Calculated properties

B4PAsSb2 (Pmm2) by HSE12s -> calculated band gap 0.80 eV
Fe2Rh8Zn2SnPb3 (I4/mmm) by HSE12s (remark: doubtful: the run may have ended in a false, metastable or unconverged electronic or spin state) -> density of states within about 0.4 eV of the Fermi level 0.296 states/eV per atom, spin polarisation near the Fermi level -28.50 %, largest spin moment on one atom 3.819 μB
Sc4RhCu2In (R-3m), 4 GPa by PBEsol -> density of states within about 0.2 eV of the Fermi level 0.648 states/eV per atom
Ru8Ga (I4/mmm) by r2SCAN -> density of states within about 0.2 eV of the Fermi level 0.774 states/eV per atom, shear modulus (Hill average) 153.1 GPa, Young's modulus (Hill average) 390.0 GPa, elastic constant C11 474.3 GPa, elastic constant C12 193.3 GPa, elastic constant C13 195.7 GPa
sigma-Ta2Al (P42/mnm), +1.2% biaxial strain in the (110) plane by N12 -> density of states within about 0.4 eV of the Fermi level 0.661 states/eV per atom
CoSe2 (C2/m) by PBEsol -> calculated band gap 0.00 eV; vs lab value: CoSe2 (Pa-3): band gap = 0 eV (a metal, no gap)
Ni5InCu4Bi2 (Cm), fixed Ni5AgCu4Bi2 cell by HSE06 -> calculated band gap 0.00 eV
NbNi2Al8 (Immm), (100)-plane biaxial strain: +3% by r2SCAN+rVV10 (remark: doubtful: the average over energy may be far from the value at the Fermi level itself, and can even change the other way) -> density of states within about 0.4 eV of the Fermi level 0.296 states/eV per atom
RhPt2AlGa (Cmmm), +2.4% biaxial strain in (100), no Poisson relaxation by PBEsol -> density of states within about 0.2 eV of the Fermi level 0.274 states/eV per atom, energy relative to the unstrained cell 21.53 meV/atom, mean in-plane stress, positive in tension 9.502 GPa
Fe7Pb (I4/mmm) by PBEsol -> density 9.980 g/cm³, mean distance to the nearest neighbour 2.479 Å, lattice constant a 4.031 Å, lattice constant c 12.25 Å, mean distance from the Pb site to its 14 nearest neighbours 2.761 Å
Y4N2STe2 (C2/m) by HSE06 -> calculated band gap 1.57 eV
MgNiC2O6 (R-3) by LAK -> net moment 0.20 μB/atom